We ran r2SCAN+rVV10 on S7Si3 (No. 1) and found that its net spin moment is 0.00 μB per atom.

When O4Ru3 (No. 14) is calculated with DFT-r2SCAN, the D_calc is 7.99 g/cc, the energy relative to the most stable decomposition products is 95 meV per atom, the cohesive energy (E_coh) is 5.25 eV atom⁻¹ and the DOS at the Fermi level is 0.49 per eV per atom.

We ran HSEsol on MgS4Tb2 (No. 227) (remark: 4f levels left out) and found that its calculated lowest direct bandgap is 2.55 eV.

We ran r2SCAN+rVV10 on GeSi2Te5 (No. 14) and found that its volume per atom is 34.4 Å³ per atom.

When Co3Fe4Ni (No. 10) is calculated with DFT-r2SCAN, the net spin moment is 2.28 μB per atom.

We ran r2SCAN+rVV10 on Ag8La2O11Sn2 (No. 1) and found that its volume per atom is 15.2 Å³ per atom.

When CoNiB (Fmmm) is calculated with DFT-r2SCAN, the modulus of rigidity is 124.8 GPa and the modulus of elasticity is 323 GPa.

In the lab, N2W (R-3m) shows a volume of 13.18 Å³/atom (diffraction). We ran DFT-r2SCAN on N2W (No. 14) (non-spin-polarized) and found that its volume per atom is 10.2 Å³ per atom.